crystal  space group  method  volume [Å³ per atom]  expt.
Cu2BeSnS4  I-4  HSE06  18.6  -
Bi6O8S  R-3  HSE06  19.3  -
Fe6AlGe  R-3m  r2SCAN  12.0  -
Ni13Ga9  C2/m  r2SCAN  11.9  volume 12.32 Å³/atom (diffraction)
Sc4TaRu5  P4/mmm  r2SCAN+rVV10  16.0  -
Nb3AuZn  P213  r2SCAN  16.9  -
RbLiSnF6  P-31c  r2SCAN+rVV10  16.4  -
PbZnIn2O6  R3  r2SCAN  12.6  -